## Ca2N (No. 166)
HSEsol results
E_form: -0.81 eV per atom

## calcium ferrite-type In2SrO4
r2SCAN meta-GGA results
lattice parameter a: 9.850 Å
lattice constant b: 3.276 Å
cell length c: 11.531 Å
observed: a = 9.809, b = 3.265, c = 11.449 Å (diffraction, on the paper's own axes)

## cubic perovskite CoKF3
r²SCAN+U, with HSE06's ε∞ results
NAC-corrected ω_max at Γ: 528 cm^-1

## MgCu2-type Fe2Y
r²SCAN+D4 results
Y spin moment: 0.56 μ_B
Fe spin moment: 2.57 μ_B
observed: ordered moment = 1.77 μB (cubic, for Fe, from net magnetization and neutron Y moment)

## Ba2GdNbO6 (I4/m)
RPBE results
E_form: -2.88 eV per atom

## LaNiC2 (Amm2)
r²SCAN+rVV10 results
lattice parameter a: 3.992 Å
lattice constant b: 4.526 Å
cell length c: 6.099 Å
observed: a = 3.96, b = 4.564, c = 6.203 Å (orthorhombic Amm2, powder XRD, on the paper's own axes)

## Cr2GaC (P63/mmc)
OFR2 results
E_form: -0.16 eV per atom

## α-PtTi
r²SCAN+D3 results
mean atomic volume: 15.2 A^3/atom
observed: PtTi (Pm-3m): volume = 16.26 Å³/atom (diffraction)

## orthorhombic PdSe2 (No. 61)
MS2 results
mean atomic volume: 22.9 A^3/atom
observed: volume = 21.20 Å³/atom (diffraction)

## Be4B (P4/nmm)
r2SCAN meta-GGA results
polycrystalline shear modulus G: 159 GPa
isotropic Young's modulus: 346 GPa
orientation-averaged Poisson's ratio: 0.0885
elastic stiffness coefficient c11: 383 GPa
elastic stiffness coefficient c12: -16.2 GPa
elastic stiffness coefficient c13: 51.0 GPa
observed: shear modulus = 135 GPa (ceramic, contains BeO and BeB2 impurities and some porosity), Poisson's ratio = 0.094 (ceramic, 1.5% voids)

## rhombohedral KIO3
HSEsol results
mean atomic volume: 17.2 A^3/atom
observed: KIO3 (P1): volume = 17.76 Å³/atom (diffraction)

## euclase (BeAlSiO5H)
r²SCAN0 results
polycrystalline shear modulus G: 106 GPa
isotropic Young's modulus: 262 GPa
orientation-averaged Poisson's ratio: 0.237
elastic stiffness coefficient c11: 312 GPa
elastic stiffness coefficient c12: 90.5 GPa
elastic stiffness coefficient c13: 110 GPa